DFT results

formula	space group	system	theory	remark	result	measured
zinc-blende CdS	F-43m	at 2 GPa	DFT (LDA)	-	mean electron mass 0.12 m_e	CdS (P63mc) at ambient pressure: electron mass 0.204 m_e
Pb₂HfSnO₆	P4/mmm, no. 123	-	DFT-PBEsol	doubtful	hole mass (harmonic mean over directions) 1.691 m_e	-
Co₂SiO₄	I4̄2m, no. 121	-	DFT (LDA)	-	density of states within about 0.2 eV of the Fermi level 0.622 states/eV per atom; spin polarisation near the Fermi level -99.98 %; largest spin moment on one atom 2.496 μB	Co2SiO4 (olivine, Pnma): ordered moment 3.37 μB (single crystal, for Co, 2.5 K, Co2 site (x,1/4,z), total moment, single-crystal neutron diffraction)
GePSe3	C2/m	-	WC	doubtful: it includes the strain energy of another functional's geometry	energy of formation -0.15 eV/atom	-
ScYO3	R-3	-	DFT-r2SCAN	-	volume 13.0 Å³/atom	-
Pb2TiTaO6	P4/mmm	-	r²SCAN+rVV10	-	theoretical band gap 0.00 eV	-
SnSi2CGe2	Imm2	+1.2% biaxial strain in the (001) plane	DFT-PBEsol	-	lattice constant a 3.659 Å; lattice constant b 3.883 Å; lattice constant c 16.27 Å; density 4.772 g/cm³; mean distance to the nearest neighbour 2.238 Å; shortest distance from Si to its first shell of neighbours 2.044 Å	-
orthorhombic BaTiO₃	-	-	PW91	-	volume 13.3 Å³/atom	volume 12.87 Å³/atom (diffraction)
HT-clinoenstatite MgSiO₃	-	(001) plane strained biaxially by -0.75%	rigid-ion Morse (force field)	-	energy relative to the unstrained cell 0.605 meV/atom; mean in-plane stress, positive in tension -1.196 GPa	-
ZnCdNi₄O₈	F4̄3m, no. 216	FM ordering	DFT-PBEsol	-	theoretical band gap 0.00 eV	-
Lu2CoAl8	P4/mmm	at 6 GPa	DFT-PBEsol	-	density of states within about 0.4 eV of the Fermi level 0.302 states/eV per atom	-
ReMoO₆	P4/mmm, no. 123	(001) plane strained biaxially by +1%	PET-MAD-S 1.6 (machine-learned potential)	-	volume 13.6 Å³/atom	-
FeNbO₄	Cmmm, no. 65	NSP calculation	WC	doubtful	density of states within about 0.4 eV of the Fermi level 0.741 states/eV per atom	-
Cd₅S₃Se₂	R3m, no. 160	2 GPa	PET-OMat-S (machine-learned potential)	-	volume 26.6 Å³/atom	-
MgBi₂TiO₆	R3̄, no. 148	(0001) plane strained biaxially by +1.5%	DFT-PBEsol	-	energy relative to the unstrained cell 4.234 meV/atom; mean in-plane stress, positive in tension 3.855 GPa	-
InGe₂TaO₆	P4/mmm, no. 123	-	DFT-PBEsol	-	mean electron mass 0.26 m_e	-
Al8Te2Se3S3	Cm	-1.5% biaxial strain in the (100) plane	r²SCAN+D3(BJ)	-	lattice constant a 16.81 Å; lattice constant b 3.707 Å; lattice constant c 12.78 Å; density 3.369 g/cm³; mean distance to the nearest neighbour 2.408 Å; shortest distance from Al to its first shell of neighbours 2.330 Å	-
CrFe₂	Fmmm, no. 69	-	PET-OMat-S (machine-learned potential)	not the ground state	volume 11.4 Å³/atom	-
SnGe₃Se₄	Pm, no. 6	strained +2.25% in shear between [010] and [001]	LAK	-	hole mass (harmonic mean over directions) 0.347 m_e	-
CaF₂	P4₂/mnm, no. 136	-	SevenNet-l3i5+D3(BJ) (machine-learned potential)	-	energy of formation -3.98 eV/atom	CaF2 (Fm-3m): formation enthalpy -1221 kJ/mol (powder, 298 K, precipitation calorimetry)
Mg₁₆Tb₂Mn₇	Amm2, no. 38	-	DFT-PBE	-	volume 21.2 Å³/atom	-
NiAl	P4/mmm, no. 123	lattice fixed to that of TiAl	DFT-PBEsol	-	net moment 0.00 μB/atom	-
CsCl-type CsBr	Pm3̄m, no. 221	-	optB86b-vdW	doubtful	hole mass (harmonic mean over directions) 1.083 m_e	-
C15 SrIr₂	-	ε_[111] = -1.2%, uniaxial	DFT-PBE	-	volume 19.3 Å³/atom	-